{"formula": "CuSbSe", "sg": "Pmn21", "xc": "r2SCAN", "heat of formation [eV/atom]": -0.10}
{"formula": "GaZnCuSe3", "sg": "No. 8", "xc": "r2SCAN", "heat of formation [eV/atom]": -0.65}
{"formula": "Zn2OSe", "sg": "No. 156", "case": "at a pressure of 1 GPa", "xc": "MACE-MPA-0 (machine-learned potential)", "atomic volume [A^3/atom]": 17.1}
{"formula": "Zr2HfLuN", "sg": "No. 123", "xc": "r2SCAN", "density of states N(E) averaged over approximately EF ± 0.2 eV [states/eV per atom]": 0.867, "Drude plasma energy ħω_p averaged over directions [eV]": 3.631, "ab-plane unscreened plasma frequency [eV]": 3.805, "c-axis Drude plasma frequency [eV]": 3.256, "orientation-averaged ρλ product [10⁻¹⁶ Ω m²]": 13.54, "basal-plane ρλ [10⁻¹⁶ Ω m²]": 12.18}
{"formula": "Pd2Rb3CsTe4", "sg": "No. 5", "xc": "vdW-DF-C09", "energy relative to the composition-weighted average of Cs2PdTe2 and Rb2PdTe2 in their Immm forms [meV per atom]": 2.892}
{"formula": "antifluorite Be2Si", "xc": "r2SCAN+D3(BJ)", "density of states N(E) averaged over approximately EF ± 0.2 eV [states/eV per atom]": 0.127}
{"formula": "Rb2NaRhI5Br", "sg": "Cm", "xc": "LDA", "me* [m₀]": 0.68}
{"formula": "Al2LaGe2", "sg": "No. 164", "xc": "PBEsol", "atomic volume [A^3/atom]": 22.0, "expt.": "volume = 22.43 Å³/atom (diffraction)"}